(111)-oriented L12 Pd₃Fe surface, 6.6 Å thick layer
functional: DFT-PBEsol
mean NN distance: 2.652 Å
slab thickness between the outermost nuclei: 4.412 Å
shortest interatomic distance: 2.620 Å

Ti-Al compound TiAl (P3̄m1, No. 164), (101̄0)-oriented surface, 7.7 Å thick layer
functional: DFT-PBE
mean NN distance: 2.750 Å
slab thickness between the outermost nuclei: 5.679 Å
shortest interatomic distance: 2.733 Å

CdZn₅O₆ (cadmium zinc oxide) (P3m1, No. 156), Ni dopant on a Zn site (Ni_{Zn}) (site 1 of 5), sublattice concentration 1/15
functional: DFT-PBEsol
remark: doubtful: the moment doesn't fit the electron count, so bands are partly filled on this k-mesh
cell spin magnetic moment: 2.231 Bohr magnetons
largest single-site spin moment (m_max): 1.660 Bohr magnetons

Fe-Co compound Fe₇Co (Im3̄m, No. 229)
functional: DFT-PBEsol
unit-cell parameter a: 5.593 Å

CrB-type YGe (Cmcm), (100) surface, 8.6 Å film
functional: DFT-PBE
mean NN distance: 2.798 Å
slab thickness between the outermost nuclei: 6.455 Å
shortest interatomic distance: 2.565 Å

MnFeSe₂ (manganese iron selenide) (P3̄m1, No. 164), (112̄0)-oriented surface, 3.8 Å thick layer
functional: DFT-PBE
γ_surf: 0.25 J m-2

ordered PbSe₀.₅Te₀.₅ (P4/mmm, No. 123)
functional: LDA (VWN)
computed energy gap: 0.00 eV
measured: PbSe0.5Te0.5 (alloy, Fm-3m): band gap = 0.3 eV (300 K, optical gap)

Cd₂ZnTe₃ (cadmium zinc telluride) (Cmc2₁, No. 36), (110)-oriented surface, 4.4 Å thick layer
functional: HSE06@PBE
computed energy gap: 3.17 eV